tetragonal KLiTe [P4/nmm]
functional: PBEsol
lattice constant a: 4.775 Å
lattice constant c: 7.646 Å
density: 3.308 g/cm³
mean distance to the nearest neighbour: 3.060 Å
expt.: a = 4.839 Å (Guinier X-ray powder diffraction)

tetragonal PdFeOTe [P4/nmm], under 1.5 GPa
functional: r²SCAN
remark: doubtful: it relaxed to a cell whose proportions differ from the given one's by over 8%
net magnetic moment: 1.1 μB per atom